Compound; Space group; System; Theory; Remark; Result; expt.
cubic BaTiO3; -; ε_[110] = -0.8%, uniaxial; r2SCAN; -; "strain energy 0.771 meV atom⁻¹; uniaxial stress (tension positive) -2.448 GPa"; -
SbTaF8; P2/m; -; SevenNet-0+D3(BJ) (machine-learned potential); -; bulk modulus 25 GPa; -
CaTiO3; P4mm; -; HSEsol; -; calculated lowest direct bandgap 4.425 eV; CaTiO3 (orthorhombic perovskite, Pnma): smallest direct gap = 3.5 eV (Gamma-Gamma, approximate)
LiGeH3O3; Pna21; -; MACE-MPA-0 (machine-learned potential); doubtful: it includes the strain energy of another functional's geometry; formation energy from the elements -1.19 eV per atom; -
IrZn; P63/mmc; lattice fixed to that of IrSn; PBE; -; "mean nearest-neighbour (NN) spacing 2.719 angstrom; average nearest-neighbor distance at the 6-coordinate Zn site 2.719 angstrom"; -
InBi; Pmmn; ε_biax = -3% in the (001) plane; LDA; doubtful; mean magnitude of the group velocity on the Fermi surface 9.217 10⁵ m/s; -
CdS; P63mc; -; LDA; -; effective mass of electrons 0.08 m0; CdS (phase not stated): electron mass = 0.21 m_e (averaged effective mass)
ordered In0.8Al0.2P; Imm2; biaxially strained by -2.4% in the (100) plane, cell otherwise fixed; rVV10; -; harmonic average of the effective mass of holes over crystal directions 0.182 m0; -
GeTiO3; R-3; ε_biax = -3% in the (0001) plane; GW (G0W0@PBE); -; calculated band gap 2.52 eV; -
α-quartz SiO2; -; biaxially strained by +1% in the (0001) plane, cell otherwise fixed; non-SCC DFTB (tight binding); -; "strain energy 0.557 meV atom⁻¹; half-trace of the in-plane stress tensor (compression negative) 0.724 GPa"; -
K2TiMoO6; P4/mmm; lattice fixed to that of K2ZrMoO6; revTPSS; -; DOS within ~0.2 eV of EF 0.099 states/eV per atom; -
Cs3TaNb2O9; P4mm; -; HSE06@PBE; -; calculated lowest direct bandgap 4.277 eV; -
WSeTe; -; atomically thin sheet, +2.25% uniaxial strain along the shortest lattice vector; PBEsol; -; "mean nearest-neighbour (NN) spacing 2.589 angstrom; thickness excluding van der Waals radii 3.466 angstrom; shortest Se–neighbor distance in the first coordination shell 2.534 angstrom; maximum distance from Se to its first-shell neighbors 2.550 angstrom; resulting in-plane strain in the transverse direction -0.383 %"; -
ordered Sn0.375Si0.125Ge0.5; P-43m; -; PBE; doubtful; DOS within ~0.2 eV of EF 0.037 states/eV per atom; -
HfSe2; Pca21; -; LAK; doubtful: it includes the strain energy of another functional's geometry; formation energy from the elements -1.22 eV per atom; -
ordered Sn0.5Ge0.5Se0.5Te0.5; R3m; -; LDA; without LO-TO splitting; highest Γ-point phonon frequency 172 cm⁻¹; -
FeSe; -; atomically thin sheet, isotropic in-plane strain of +0.5%; PBEsol; doubtful; electron work function 4.41 eV; -
Y3AlO6; R3; -; mBJ; -; calculated band gap 6.20 eV; -
Hg3Se2Te; P-3m1; -; PBE; doubtful; DOS within ~0.2 eV of EF 0.497 states/eV per atom; -
Sr2AgInO4; P4/mmm; -; PBE; -; "mass density 5.263 g/cm3; mean nearest-neighbour (NN) spacing 2.214 angstrom; lattice parameter a 4.113 angstrom; unit cell dimension c 8.615 angstrom; average nearest-neighbor distance at the 8-coordinate Sr site 2.839 angstrom"; -
2H-SiC; P63mc; initial structure: wurtzite; non-SCC DFTB (tight binding); -; energy relative to zinc blende 16.14 meV atom⁻¹; -
L10 NiFe; -; ε_biax = -1% in the (001) plane; r2SCAN; -; "DOS within ~0.2 eV of EF 0.570 states/eV per atom; mean magnitude of the group velocity on the Fermi surface 5.473 10⁵ m/s; spin polarisation in the vicinity of the Fermi level -55.41 %; maximum local spin moment 2.894 Bohr magnetons; strain energy 2.072 meV atom⁻¹; half-trace of the in-plane stress tensor (compression negative) -3.114 GPa"; unstrained NiFe (alloy, Fm-3m): ordered moment = 2.6 μB (for Fe, neutron diffuse scattering)
PdAu; Pm-3m; -; PBE; -; "DOS within ~0.2 eV of EF 0.637 states/eV per atom; mean magnitude of the group velocity on the Fermi surface 4.744 10⁵ m/s"; -
Si4Ge2CSn; P3m1; P3m1 ordered phase, 8% dissimilar pairs; PET-MAD-S 1.6 (machine-learned potential); -; volume per atom 19.7 Å^3/atom; -
MgCd2Zn2O5; R3m; -; PBE; -; formation energy from the elements -1.43 eV per atom; -
BaTi2O5; C2; -; r²SCAN+rVV10; -; calculated band gap 2.47 eV; band gap = 3.4 eV (single crystal, optical absorption edge)
BaSrTi2O6; P4/mmm; +1.5% biaxial strain in the (001) plane; LDA; -; "strain energy 6.099 meV atom⁻¹; half-trace of the in-plane stress tensor (compression negative) 5.596 GPa"; -
Ba3VRh2O9; P63/mmc; -; PBE+U; -; maximum local spin moment 0.270 Bohr magnetons; -
Pb5STe4; I4/mmm; +2% biaxial strain in the (001) plane, other dimensions held; AM05; -; "strain energy 9.545 meV atom⁻¹; half-trace of the in-plane stress tensor (compression negative) 2.177 GPa"; -
ordered Mn2Ga0.5Al0.5B2; Cmmm; -; PBEsol; -; volume per atom 9.0 Å^3/atom; -
ScTaIn2As2; F222; -; PBE; -; DOS within ~0.2 eV of EF 0.472 states/eV per atom; -
Bi3ScSe3Te3; -; atomically thin sheet; PBE; -; "mean nearest-neighbour (NN) spacing 2.866 angstrom; thickness excluding van der Waals radii 7.461 angstrom; lattice parameter a 4.235 angstrom; unit-cell parameter b 7.354 angstrom; average nearest-neighbor distance at the 6-coordinate Sc site 2.909 angstrom"; -